Computed values

Q: What does r2SCAN meta-GGA give for orthorhombic RbInO2 (space group Pna21)?
A: The crystal density is 4.94 g/cm^3, the energy relative to competing phases is 60 meV per atom and the cohesive energy is 3.88 eV per atom.

Task: estimate the r2SCAN meta-GGA result for tetragonal tantalum(V) oxide (space group I4/m).
Answer: crystal density 6.52 g/cm^3, energy relative to competing phases 35 meV per atom and cohesive energy 7.36 eV per atom
In experiments on Ta2O5 (orthorhombic), the density is 8 g/cm³. In experiments on Ta2O5 (phase not stated), the cohesive energy is 7.16 eV per atom (atomization enthalpy at 298 K, from measured heats, thermochemical cycle).

Q: What does HSE06 hybrid DFT give for triclinic Ba11BiCu6W6O36 (space group P1)?
A: The V/N is 14 A^3/atom.

Q: What does r²SCAN+DMFT at 600 K with a fixed double counting give for orthorhombic Ge2Ru3O10 (space group Cmmm) (double counting: fixed, kelvin: 600)?
A: The magnetic-ion character at the poorer band edge in DMFT, set to 0 if gapless or if a wide band determines the gap is 0.00 %.

Task: estimate the HSE06 hybrid DFT result for RbKBi(BO3)(CO3) (space group R-3m).
Answer: computed band gap 4.7 eV

Task: estimate the r2SCAN meta-GGA result for cubic La3Lu2Al3O12 (space group Ia-3d).
Answer: G-modulus 76 GPa and E 194 GPa

Task: estimate the r²SCAN+rVV10 result for the (10-14) surface of KBaPdTaO6 (space group R3m) (remark: may be polar).
Answer: γ_surf 1.2 J/m²

Task: estimate the r2SCAN meta-GGA result for a (101) slab of orthorhombic Li5InO4 (space group Pmmn) (remark: on (101), next to Li and O).
Answer: dissociative adsorption barrier of gas-phase H2 (r2SCAN) 0.27 eV, dissociation barrier of adsorbed H2 (r2SCAN) 0.38 eV, r2SCAN saddle-point energy for H2 dissociation 0.27 eV and adsorption energy ΔE_ads of H2 dissociated into neighboring fragments, calculated with r2SCAN -0.46 eV

Q: What does r²SCAN+U give for bixbyite-type iron sesquioxide?
A: The net magnetization is 0.0 μ_B/atom.
Experiment gives Fe2O3 (maghemite (γ)) a saturation moment per atom of 0.5 μB.

Task: estimate the HSE06 hybrid DFT result for orthorhombic ordered Cd0.5Zn0.5Se0.5S0.5 (space group Pca21).
Answer: computed lowest direct bandgap 2.29 eV and computed fundamental gap including spin–orbit effects 2.21 eV
When Cd0.5Zn0.5Se0.5S0.5 (wurtzite, P63mc) is measured, the band gap is 2.45 eV (film, 300 K, optical transmission) and the band gap is 2.43 eV (film, 300 K, optical transmission).

Task: estimate the r²SCAN+U result for alpha-PbO2-type manganese difluoride.
Answer: V/N 13 A^3/atom
Measurements on MnF2 (P42/mnm) find a volume of 13.10 Å³/atom (diffraction).

Task: estimate the r2SCAN meta-GGA result for rhombohedral KTlSn2O3 (space group R3).
Answer: V/N 23 A^3/atom

Task: estimate the r2SCAN meta-GGA result for a (210) slab of cubic LaCoGe (space group P213) (non-spin-polarized).
Answer: WF 3.4 eV

Q: What does HSEsol give for orthorhombic SrInBS4 (space group I222)?
A: The computed lowest direct bandgap is 3.51 eV, the computed fundamental gap including spin–orbit effects is 3.46 eV, the crystal density is 3.65 g/cm^3 and the energy relative to competing phases is 86 meV per atom.

Q: What does TASK give for orthorhombic MgGaAlO4 (space group Imma)?
A: The computed difference between the minimum direct gap and the fundamental gap with the TASK functional is 0.00 eV.

Q: What does r2SCAN meta-GGA give for rhombohedral Ta2MnCo3 (space group R-3m)?
A: The RMS Fermi velocity vF,rms is 1.90 10⁵ m/s, the plasma frequency along the a axis is 2.96 eV, the plasma frequency along the b axis is 2.96 eV and the c-axis plasma energy ħω_p is 2.57 eV.

Task: estimate the r2SCAN meta-GGA result for trigonal Ti5N6 (space group P3) (remark: metallic, and in good metals electrons carry most of the heat).
Answer: mean sound velocity (Debye average) 6.47 km s⁻¹, longitudinal sound velocity along the fastest direction 9.85 km s⁻¹, minimum acoustic velocity v_min over all propagation directions 5.74 km s⁻¹, longitudinal acoustic impedance of the polycrystalline aggregate 46.8 MRayl and minimum lattice thermal conductivity at 300 K (Cahill model) 1.64 W m⁻¹ K⁻¹

Q: What does r2SCAN meta-GGA give for cubic V3WC3 (space group I-43m)?
A: The V/N is 10 A^3/atom.

Task: estimate the HSE06 hybrid DFT result for SrSiO3 (space group Pm-3m).
Answer: computed lowest direct bandgap 5.41 eV and computed fundamental gap including spin–orbit effects 4.72 eV

Q: What does r2SCAN meta-GGA give for a neutral selenium monovacancy in cubic BaPdSe (space group P213) (μ_Se at the Se-rich limit)?
A: The E_f is 2.8 eV.

Task: estimate the r2SCAN meta-GGA result for tetragonal Zr2SiSeS (space group P4/nmm).
Answer: V/N 19 A^3/atom

Task: estimate the r2SCAN meta-GGA result for tetragonal CsHf2Sb2O (space group P4/mmm) (remark: the magnetic order is undecided).
Answer: highest magnetic moment on any atom 0.04 Bohr magnetons, volume magnetization μ0M 0.01 T, absolute value of the spin polarization at EF 31 % and E(lowest non-FM order) − E(FM) 2 meV per magnetic atom

Q: What does HSE06 hybrid DFT give for tetragonal Hf2TiGeO8 (space group I-4)?
A: The computed band gap is 5.0 eV.

Task: estimate the r2SCAN meta-GGA result for LiFe5As4 (space group C2/m).
Answer: V/N 15 A^3/atom